Computed values

Mn₂Ga [No. 194] | DFT (r2SCAN) | largest atomic moment 3.72 μB | magnetisation 0.00 T | size of the spin polarisation at Fermi level 0.00 % | lead of parallel spins over the best other order -15 meV per magnetic atom [lab value: Mn2Ga (D0_19, P63/mmc): saturation magnetisation = 0.201 T (300 K, sputtered film on Ru (0001))]
TaFe₂C [No. 139] | DFT (r2SCAN) | largest atomic moment 2.57 μB | magnetisation 1.25 T | size of the spin polarisation at Fermi level 11 % | lead of parallel spins over the best other order 53 meV per magnetic atom
W₄Fe₂Ge [No. 139] | DFT (r2SCAN) (remark: the magnetic order is undecided) | largest atomic moment 2.84 μB | magnetisation 0.61 T | size of the spin polarisation at Fermi level 17 %
LaF [No. 147] | DFT (r2SCAN) (remark: the magnetic order is undecided) | largest atomic moment 0.05 μB | magnetisation 0.00 T | size of the spin polarisation at Fermi level 12 %
Sr₃Tm₂Si₅ [No. 63] | DFT (r2SCAN) (remark: 4f moments left out; the magnetic order is undecided) | largest atomic moment 0.08 μB | magnetisation 0.02 T | size of the spin polarisation at Fermi level 8 %
Li₆Ni₂MnSc₂VMo₄O₁₆ [No. 16] | hybrid DFT (HSE06) (remark: the magnetic order is undecided) | largest atomic moment 4.14 μB | magnetisation 0.07 T | lead of parallel spins over the best other order -181 meV per magnetic atom
V₂NiH₆ [No. 139] | DFT (r2SCAN) | largest atomic moment 1.31 μB | magnetisation 0.00 T | size of the spin polarisation at Fermi level 0.00 % | lead of parallel spins over the best other order -225 meV per magnetic atom
Ir₂VO₇ [No. 14] | r2SCAN+rVV10 (remark: the magnetic order is undecided) | largest atomic moment 0.19 μB | magnetisation 0.00 T | size of the spin polarisation at Fermi level 0.00 % | lead of parallel spins over the best other order -2 meV per magnetic atom
WCoPt2 [I4/mmm] | revTPSS | largest atomic moment 1.15 μB | magnetisation 0.00 T | size of the spin polarisation at Fermi level 0.00 % | lead of parallel spins over the best other order -14 meV per magnetic atom
Cu₃PtO₄ [No. 53] | r2SCAN+U+rVV10 | largest atomic moment 0.63 μB | magnetisation 0.00 T | lead of parallel spins over the best other order -27.7 meV per magnetic atom
Cr₆Si₅ [No. 72] | DFT (r2SCAN) (remark: the magnetic order is undecided) | largest atomic moment 2.79 μB | magnetisation 0.24 T | size of the spin polarisation at Fermi level 28 % | lead of parallel spins over the best other order -36.2 meV per magnetic atom
MgVO₂ [No. 141] | DFT (r2SCAN) | largest atomic moment 2.12 μB | magnetisation 0.00 T | lead of parallel spins over the best other order -292 meV per magnetic atom
MoNBr₂ [No. 40] | r2SCAN+U+rVV10 (remark: the magnetic order is undecided) | largest atomic moment 0.51 μB | magnetisation 0.12 T | lead of parallel spins over the best other order 0.0 meV per magnetic atom
SrTiO₂ [No. 123] | r2SCAN+U (remark: the magnetic order is undecided) | largest atomic moment 0.39 μB | magnetisation 0.02 T | size of the spin polarisation at Fermi level 79 % | lead of parallel spins over the best other order -2 meV per magnetic atom
Mn2CoRu5 [Pmm2] | DFT (r2SCAN) (remark: the magnetic order is undecided) | largest atomic moment 3.39 μB | magnetisation 0.00 T | size of the spin polarisation at Fermi level 0.00 % | lead of parallel spins over the best other order -220 meV per magnetic atom
FeAuSi₂ [No. 166] | DFT (r2SCAN) (remark: the magnetic order is undecided) | largest atomic moment 1.72 μB | magnetisation 0.00 T | size of the spin polarisation at Fermi level 0.00 % | lead of parallel spins over the best other order 0.0 meV per magnetic atom
ZnNi₃S₄ [No. 31] | r2SCAN+rVV10 | largest atomic moment 1.28 μB | magnetisation 0.00 T
GdLuY₂RuBr₅ [No. 134] | DFT (r2SCAN) (remark: the magnetic order is undecided) | largest atomic moment 7.02 μB | magnetisation 0.00 T | lead of parallel spins over the best other order -2 meV per magnetic atom
LiCo₂Rh [No. 99] | DFT (r2SCAN) | largest atomic moment 2.24 μB | magnetisation 1.12 T | size of the spin polarisation at Fermi level 55 % | lead of parallel spins over the best other order 38 meV per magnetic atom
Li₂RuWO₆ [No. 146] | r2SCAN+U | largest atomic moment 1.12 μB | magnetisation 0.23 T | size of the spin polarisation at Fermi level 100 % | lead of parallel spins over the best other order 78 meV per magnetic atom
Cr5Nb2W2O18 [P-421m] | r2SCAN+U (remark: the magnetic order is undecided) | largest atomic moment 2.49 μB | magnetisation 0.40 T | lead of parallel spins over the best other order -5 meV per magnetic atom
Li₃Mn₉O₁₆ [No. 5] | r2SCAN+U (remark: the magnetic order is undecided) | largest atomic moment 3.93 μB | magnetisation 0.97 T | size of the spin polarisation at Fermi level 100 % | lead of parallel spins over the best other order -1 meV per magnetic atom
MnHf₂TaN₅ [No. 63] | DFT (r2SCAN) | largest atomic moment 3.94 μB | magnetisation 0.00 T | size of the spin polarisation at Fermi level 0.00 % | lead of parallel spins over the best other order -47 meV per magnetic atom
NbVF₆ [No. 13] | r2SCAN+U | largest atomic moment 2.10 μB | magnetisation 0.40 T | size of the spin polarisation at Fermi level 100 % | lead of parallel spins over the best other order 10.1 meV per magnetic atom
Ru₂VO₇ [No. 14] | r2SCAN+rVV10 | largest atomic moment 1.11 μB | magnetisation 0.00 T | lead of parallel spins over the best other order -85 meV per magnetic atom
Bi₂CrS₄ [No. 194] | r2SCAN+rVV10 (remark: the magnetic order is undecided) | largest atomic moment 3.16 μB | magnetisation 0.00 T | size of the spin polarisation at Fermi level 0.00 % | lead of parallel spins over the best other order -2 meV per magnetic atom
NiCoTe₃ [No. 162] | r2SCAN+rVV10 (remark: the magnetic order is undecided) | largest atomic moment 0.49 μB | magnetisation 0.00 T | size of the spin polarisation at Fermi level 0.00 % | lead of parallel spins over the best other order -1.1 meV per magnetic atom
MnRu₃ [No. 194] | DFT (r2SCAN) | largest atomic moment 3.27 μB | magnetisation 0.25 T | size of the spin polarisation at Fermi level 4 % | lead of parallel spins over the best other order 168 meV per magnetic atom
Mn₂AlSn₃Si₃ [No. 139] | DFT (r2SCAN) | largest atomic moment 1.13 μB | magnetisation 0.00 T | size of the spin polarisation at Fermi level 0.00 % | lead of parallel spins over the best other order -88 meV per magnetic atom
Nb2V4CrMnSiB4 [P4/mcc] | DFT (r2SCAN) | largest atomic moment 1.57 μB | magnetisation 0.00 T | size of the spin polarisation at Fermi level 0.00 % | lead of parallel spins over the best other order -11 meV per magnetic atom
CuO [No. 15] | r2SCAN+U | largest atomic moment 0.65 μB | magnetisation 0.00 T | lead of parallel spins over the best other order -68 meV per magnetic atom [lab value: CuO (monoclinic tenorite, AF1 collinear AFM phase, C2/c): ordered moment = 0.68 μB (for Cu, neutron diffraction)]
HfTi2Mn2H2 [I4/mmm] | DFT (r2SCAN) | largest atomic moment 3.24 μB | magnetisation 0.45 T | size of the spin polarisation at Fermi level 41 % | lead of parallel spins over the best other order 31 meV per magnetic atom